First-principles data

DFT (PBE) gives a (010)-oriented surface of TiGeO4 [Cmmm, No. 65] (thickness t = 6.5 Å) a theoretical minimum direct band gap of 1.786 eV.

r²SCAN+rVV10 gives a fluorine substitutional on oxygen (site 1 of 3) in Al2LuScO6 [P-3m1, No. 164] (1/18 substitution) a ΔE_sub of 1.9 eV.

DFT (PBE) gives a (11-20)-oriented surface of Cd3S2Se [P3m1, No. 156] (thickness t = 6.4 Å) an ionization potential (IP) of 5.8 eV.

PET-OMAD-S (machine-learned potential) predicts that SnPb4Se5 [R-3m, No. 166] has an atomic volume of 28 Å3/atom.

PBEsol+U gives a (100) thin film of NbTiO4 (thickness ≈ 10 Å, indexed as {110} in the underlying tetragonal cell, Se substituted for the outermost O) a magnetic moment per atom of 0.1 Bohr magnetons per atom.

DFT-LDA gives Sc substituting for Ti in rock-salt TiC [Fm-3m] (1 in 16) (remark: doubtful: it includes the strain energy of another functional's geometry) a ΔE_sub of 1.3 eV.

DFT (PBEsol) predicts that a (110)-oriented surface of NiFe2Ru [P4/mmm, No. 123] (thickness t = 4.2 Å) has a magnetic moment per atom of 1.4 Bohr magnetons per atom.

PW91 predicts that C substituting for N (site 8 of 8) in Sn3Ge2SiN8 [Pm] (12.5% C) has a total spin magnetic moment of the cell of 1 Bohr magnetons and a largest local magnetic moment (spin contribution) of 0.567 Bohr magnetons.

SCAN predicts that ZnGeO3 [C2/m] has a theoretical band gap of 2.0 eV.

HSEsol predicts that a 2D sheet of 4H-tin disulfide [P63mc, No. 186] (1 monolayer) has a conduction band minimum below the vacuum level of 5.1 eV. In the lab, SnS2 (P-3m1) shows an electron affinity of 4.2 eV.

vdW-DF-cx gives the (100) surface of AuPS4 [I-4] (9.8 Å film) a theoretical minimum direct band gap of 0.916 eV.

r2SCAN meta-GGA predicts that Al4GaN5 [R3m, No. 160] (remark: doubtful: it includes the strain energy of another functional's geometry) has an E_form of -1.5 eV atom⁻¹.

DFT (PBE) gives the (010) surface of orthorhombic PtSi [Pnma] (3.6 Å film) an average nearest-neighbor distance ⟨dNN⟩ of 2.441 Å, a slab thickness between the outermost nuclei of 2.615 Å and a minimum interatomic distance of 2.441 Å.

DFT (PBE) gives the (010) surface of AuCuSn8 [C222] (5.9 Å film) (remark: doubtful: the k-mesh, or the interpolation on it, may be too coarse) a WF of 3.7 eV.

DFT (PBE) predicts that InGaN2 [P3m1] has a theoretical minimum direct band gap of 0.364 eV. When In0.5Ga0.5N (alloy, wurtzite, P63mc) is measured, the band gap is 1.75 eV (film, 295 K, optical absorption).

r²SCAN+rVV10 predicts that a 2D sheet of MoWO6 [Pmc21, No. 26] (1 monolayer) has a theoretical minimum direct band gap of 2.631 eV.

DFT (PBE) gives a neutral sodium antisite on the germanium site in Al2Na2SiGe [P4mm, No. 99] (24-atom host supercell) a density of states within about 0.4 eV of the Fermi energy of 0.245 states/eV per atom.

rev-vdW-DF2 gives a sheet of BiSb3Se6 an ionization potential (IP) of 5.8 eV.

DFT (PBEsol) predicts that a neutral Ni vacancy (next to 4 Mn and 8 Ni) in MnCoNi6 [P4/mmm] (32-atom cell) has an average nearest-neighbor outward relaxation at the defect site of -0.025 Å and a maximum host-atom displacement of 0.105 Å.

SevenNet-l3i5+D3(BJ) (machine-learned potential) predicts that a neutral vacancy on the titanium sublattice in BST50 (BaSrTi2O6) [Imm2, No. 44] (30-atom supercell, referenced to the pure elements) has a defect formation enthalpy ΔHf of 14.3 eV.

DFT (PBEsol) predicts that a (11-20)-oriented surface of AlZnScO4 [R3m, No. 160] (thickness t = 4.9 Å) has an average nearest-neighbor distance ⟨dNN⟩ of 1.850 Å, a slab thickness between the outermost nuclei of 4.740 Å and a minimum interatomic distance of 1.701 Å.

PET-OMat-S (machine-learned potential) predicts that GaFe2As [P21, No. 4] has an E_form of -0.1 eV atom⁻¹.

HSE06@PBE gives a (010)-oriented surface of SnHfO4 [P21/m, No. 11] (thickness t = 3.5 Å) a conduction band minimum below the vacuum level of 4.5 eV.

MACE-MPA-0 (machine-learned potential) gives Fe2GdGe2 [I4/mmm, No. 139] (remark: doubtful: it relaxed to a cell whose proportions differ from the given one's by over 8%) a lowest ω_opt(Γ) (< 0 if imaginary) of 67.49 cm^-1.